[DFT-r2SCAN] FrK2AgAu2As2 (C2/m): mean electron effective mass = 0.24 m_e
[DFT-PBEsol] FeTi2Ga2 (P4/mbm): net magnetic moment = 0.2 μB/atom
[PBEsol+DMFT] Ti2GaSi (P63/mmc): largest lasting moment of a d shell in the paramagnet = 0.093 μB, largest instantaneous moment of a d shell = 1.614 μB, mass enhancement of the quasiparticles = 1.149
[r2SCAN+rVV10] Nb3PdO8 (Cm): volume = 15 Å³/atom
[PET-OMAD-S (machine-learned potential)] BaRh3Ge2 (P6/mmm): shear modulus (Hill average) = 66.66 GPa, Young's modulus (Hill average) = 171.3 GPa, elastic constant C11 = 201.4 GPa, elastic constant C12 = 64.91 GPa, elastic constant C13 = 110.5 GPa, elastic constant C33 = 244.3 GPa
[GFN1-xTB (tight binding)] In3Ga2P4As (I-4m2): lowest optical phonon at the zone centre (negative if imaginary) = 29.68 cm⁻¹
[DFT-HSE06] InAl3P2As2 (Cmm2), in the unit cell of GaAl3P2As2: mean distance to the nearest neighbour = 2.382 Å, mean distance from the In site to its 4 nearest neighbours = 2.518 Å
[r2SCAN+SOC] antiperovskite Ba3SnO, pressurized to 4 GPa: volume = 30 Å³/atom; vs experiment: Ba3SnO (Pm-3m) at ambient pressure: volume = 32.34 Å³/atom (diffraction)
[DFT-PBEsol] NbTi4Mo5 (P4/mmm): volume = 15 Å³/atom
[DFT-PBEsol] Ba3Ag2P4 (C2/m): formation energy = -0.8 eV/atom
[DFT-HSE06] Al4NPAs2 (P3m1), in the unit cell of Ga4NPAs2: theoretical band gap = 0.4 eV
[DFT-PBEsol] AgAu4PdSn2 (Pm), Pm atomic arrangement with 56% mixed pairs: density of states within about 0.4 eV of the Fermi level = 0.336 states/eV per atom, energy relative to the Pmm2 order = 1.804 meV/atom
[DFT-HSE06] Cd3ZnSTe3 (R3m): mean electron effective mass = 0.13 m_e
[DFT-HSE06] Mo3Rh2Cu3 (R32): bulk modulus = 219 GPa
[DFT-HSE06] HgTa2O6 (P42/mnm), -3% biaxial strain in the (001) plane: theoretical band gap = 3.7 eV
[DFT-PBEsol] Rb4HfS4 (I-42m): formation energy = -1.3 eV/atom
[OFR2] CoPtIr2Si5 (P3m1): density of states within about 0.2 eV of the Fermi level = 0.440 states/eV per atom
[r2SCAN+rVV10] C4H9N (P21/c): volume = 7 Å³/atom; vs experiment: volume = 8.26 Å³/atom (205 K, diffraction)
[DFT-r2SCAN] Zr4NO (I41md), under uniaxial strain of -2% in the [001] direction: theoretical band gap = 0.0 eV
[DFT-r2SCAN] Pb2Zn2Se3Te (C2): volume = 31 Å³/atom
[DFT-r2SCAN] Ti2CuAl (P21/m), under uniaxial strain of +1.2% in the [100] direction: theoretical band gap = 0.0 eV
[DFT-r2SCAN] CrSbS2 (C2/m): density of states within about 0.4 eV of the Fermi level = 0.150 states/eV per atom, largest spin moment on one atom = 2.840 μB
[PET-OMAD-S (machine-learned potential)] HfSi2O6 (C222), at 5 GPa: volume = 16 Å³/atom
[DFT-HSE06] LaNi2Ge (Cmcm), +0.8% biaxial strain in the (001) plane: density of states within about 0.2 eV of the Fermi level = 0.525 states/eV per atom